Calculated properties

[PBEsol] orthorhombic Ga2ZrSc (Pmmm, #47), (110) slab, 7.2 Å thick film: mean nearest-neighbor separation = 2.817 angstrom, film thickness measured between the outermost atomic centers = 5.007 angstrom, shortest nearest-neighbor distance = 2.738 angstrom
[PBEsol] Zr2MoWTe16 (I422): ΔH_f = -0.31 eV per atom
[PBEsol] Sr2Ge (Pnma), (010) surface, 5.1 Å film: WF = 2.17 eV
[r2SCAN] CaMnO3 (Pnma), (100) surface, 8.0 Å film (remark: not the ground state): net spin moment = 0.60 μB/atom
[PBEsol] rock-salt HfN, (001) slab, 9.0 Å thick film: specific surface energy = 1.81 J m⁻²
[PBEsol] NiAs-type SnIr (P6_3/mmc, #194): ΔH_f = -0.23 eV per atom
[PBE] orthorhombic PdNiGe2 (Pmn2_1, #31): ΔH_f = -0.35 eV per atom
[MACE-MPA-0 (machine-learned potential)] orthorhombic ordered FeGe0.5Si0.5 (Pmn2_1, #31): mean atomic volume = 12.6 Å³ per atom
[PBE] orthorhombic Ta2O5 (Cmmm, #65), (110) slab, 3.7 Å thick film: ionisation energy = 6.76 eV
[r²SCAN+D3(BJ)-ATM] trigonal ordered Mg0.5Zn0.5O (P3m1, #156): mean atomic volume = 11.7 Å³ per atom
[optB88-vdW] orthorhombic MoTiSi4 (F222, #22): mean atomic volume = 14.2 Å³ per atom
[RPBE] B27 FeB: DOS near E_F (about ±0.2 eV) = 0.784 states/eV per atom, spin polarisation near the Fermi level = -69.87 %, maximum local spin moment = 1.262 μ_B; vs expt.: ordered moment = 1.1 μB (for Fe, 4 K, magnetisation)
[PBE] monoclinic CrCsP2Te7 (C2, #5): mean atomic volume = 40.2 Å³ per atom
[PBE+D3(BJ)] HfSSe (P3m1), neutral Se vacancy, 27-atom cell, from the pure elements: energy of formation = 3.44 eV
[PBE] Pb2SnS2Te (P3m1), (11-20) surface, 6.5 Å film: ionisation energy = 4.41 eV
[PET-OMat-S (machine-learned potential)] ScIn3N4 (Pm-3m), neutral H interstitial, 32-atom cell, from the pure elements: energy of formation = 0.84 eV
[PW91] monoclinic HfSi2 (C2/c, #15), bismuth atom occupying a silicon lattice site (Bi_Si) (next to 4 Hf and 4 Si), substituted fraction x = 1/20: DOS near E_F (about ±0.4 eV) = 0.292 states/eV per atom
[MACE-MPA-0 (machine-learned potential)] orthorhombic TaLaO4 (Cmc2_1, #36), neutral interstitial hydrogen atom (H_i), 24-atom cell, chemical potentials of the pure elements: energy of formation = 0.73 eV
[PBE+D3(BJ)] tetragonal ordered Sn0.5Ge0.5S2 (I4_1/a, #88), two-dimensional (2D) nanosheet, 1 ML (remark: doubtful): direction-averaged hole mass m_h (harmonic mean) = 0.746 m0
[PBE+D4] Al2BN3, two-dimensional (2D) nanosheet: highest Gamma-point phonon wavenumber of the calculated cell = 1129 1/cm
[r2SCAN] orthorhombic ordered Mg0.2Hg0.8Te (F222, #22), aluminum atom occupying a mercury lattice site (Al_Hg) (site 1 of 2), substituted fraction x = 1/12 (remark: doubtful: it includes the strain energy of another functional's geometry): substitution energy = -0.16 eV
[PBEsol] trigonal Sn2CuAu (P-3m1, #164), (11-20) slab, 4.2 Å thick film: mean nearest-neighbor separation = 2.603 angstrom, film thickness measured between the outermost atomic centers = 2.266 angstrom, shortest nearest-neighbor distance = 2.597 angstrom
[PBE] NaLiAsPN4 (I-4), neutral O interstitial, 32-atom cell, from the pure elements (remark: doubtful: it includes the strain energy of another functional's geometry): energy of formation = 1.09 eV
[PBE] Al3Ta, (100)-oriented film, thickness: approx. 8 Å: WF = 4.35 eV